DFT results

GFN1-xTB (tight binding) gives beta-Ga2O3 in C2/m (+3% [010] uniaxial strain, lateral dimensions fixed) a strain energy of 6.447 meV atom⁻¹ and a uniaxial stress (tension positive) of 6.006 GPa.

PET-MAD-S 1.6+D3(BJ) (machine-learned potential) predicts that Sb4SeTe5 in C2/m has a volume of 32 A^3/atom.

DFT (LDA) gives B2 IrAl in Pm-3m a formation energy per atom of -0.9 eV/atom. Experimentally, it has a formation enthalpy of -185 kJ/mol (give or take 0.018, by direct synthesis calorimetry).

DFT-r2SCAN gives Gd2SeS in R-3m a Fermi velocity averaged over the Fermi surface of 4.734 10⁵ m/s and a largest local spin magnetic moment μ_spin of 6.820 Bohr magnetons.

DFT-PBEsol predicts that SrGa2 in P6/mmm (ε_[1-100] = -0.8%, uniaxial) has a density of states N(E) averaged over approximately EF ± 0.2 eV of 0.439 states/eV per atom, a Fermi velocity averaged over the Fermi surface of 5.622 10⁵ m/s, a strain energy of 0.565 meV atom⁻¹ and a uniaxial stress (tension positive) of -0.926 GPa.

DFT (LDA) gives Heusler Co2MnSi a volume of 10 A^3/atom. When it is measured, the volume is 11.09 Å³/atom (diffraction).

PBE+D3 predicts that Al4TeSeS2 in P3m1 has a formation energy per atom of -0.7 eV/atom.

DFT-PBE gives Pb4S2SeTe in P2/m (-1% biaxial strain in the (001) plane) a strain energy of 1.415 meV atom⁻¹ and a half-trace of the in-plane stress tensor (compression negative) of -0.732 GPa.

DFT-PBEsol gives PtIrSi2 in Pmn2_1 a formation energy per atom of -0.8 eV/atom.

DFT-PBEsol gives Li3N in P6/mmm (-1% biaxial strain in the (0001) plane) (remark: doubtful) a mean electronic dielectric constant ε∞ of 5.985 and a zero-frequency electronic refractive index (directional average) of 2.446. Experimentally, unstrained Li3N (P6/mmm) has a refractive index of 2.12 (at 589 nm).

PBE+D3(BJ) gives In5GaSbBi5 in Pmm2 (+1% uniaxial strain along [010]) a lattice parameter a of 4.859 Å, a unit cell dimension b of 4.925 Å, a lattice parameter c of 14.32 Å, a D_calc of 8.772 g/cm3, an avg. NN distance rNN of 3.086 Å and a minimum first-shell coordination distance d_min of Bi of 3.059 Å.

PET-OMAD-S (machine-learned potential) predicts that PtAgRu3 in R3m has a formation energy per atom of 0.2 eV/atom.